DFT results

| Crystal | Symmetry | Theory | Volume per atom [Å³/atom] | lab value |
|---|---|---|---|---|
| Ni2PtCo3Fe2 | Fmm2 | PBEsol | 11.2 | - |
| Ga2YLaO6 | R32 | LDA | 11.1 | - |
| ZnCo3Fe2O8 | Imm2 | MACE-MPA-0 (machine-learned potential) | 10.7 | - |
| ZnSiCl6 | R-3 | PET-OMat-S (machine-learned potential) | 21.5 | - |
| RhCu | P4/mmm | PBE | 13.3 | - |
| CdBiO2Cl | P21/m | PBE+D3(BJ) | 19.1 | volume = 18.65 Å³/atom (293 K, diffraction) |
| SnAgNa2 | P63/mmc | PET-OMAD-S (machine-learned potential) | 25.5 | - |
| ScInN2 | P4/mmm | PBEsol | 12.1 | - |
| ordered SrHf0.5Ti0.5O3 | P4/mmm | r2SCAN+rVV10 | 12.8 | - |
| Ni4GeSi3 | R3 | PBEsol | 11.5 | - |
| ordered Mg0.75Zn0.25SiN2 | P1 | PET-OMat-S (machine-learned potential) | 10.8 | - |
| orthorhombic Cu2GeSe3 | Imm2 | MACE-MPA-0 (machine-learned potential) | 22.2 | Cu2GeSe3 (Cc): volume = 21.48 Å³/atom (293 K, diffraction) |
| θ-Al2O3 | C2/m | revPBE+D3 | 9.5 | volume = 9.37 Å³/atom (diffraction) |
| HfNb3N4 | Pm-3m | PBEsol | 10.7 | - |
| ordered Cd0.5Hg0.5S0.5Se0.5 | R3m | PBEsol | 26.8 | - |
| ordered Ge0.5Si0.5O2 | P21/c | rigid-ion Morse (force field) | 8.9 | - |
| rutile-type CaBr2 | P42/mnm | PBE | 34.5 | CaBr2 (Pnnm): volume = 32.74 Å³/atom (diffraction) |
| WMo2 | P-3m1 | PBE | 15.9 | - |
| Ag6TlKSe4 | Cm | PBE | 24.8 | - |
| OsNbLi2O6 | R-3 | PBEsol | 10.4 | - |
| Cu5Pt | C2/m | MACE-MPA-0 (machine-learned potential) | 12.8 | - |
| Ti5Te2Se2 | C2/m | PET-OMat-S (machine-learned potential) | 20.0 | - |
| WMoSi4 | P4/mmm | PET-OMAD-S (machine-learned potential) | 13.3 | - |
| Ni2Co5Fe7 | Cmmm | MACE-MPA-0 (machine-learned potential) | 11.7 | - |